Simulation summary

r²SCAN run on TiCu4ZnAl2 in P4/mmm, gold incorporated on the zinc sublattice, 1 in 4 finished: density of states within about 0.4 eV of the Fermi level = 0.403 states/eV per atom
HSE run on 4H-SnS2, platinum incorporated on the tin sublattice, 1 in 8 finished: computed widest gap near the Fermi level = 2.109 eV, computed gap between filled and empty levels = 2.109 eV [expt.: undoped SnS2 (4-layer polytype, P63mc): band gap 2.22 eV (optical absorption)]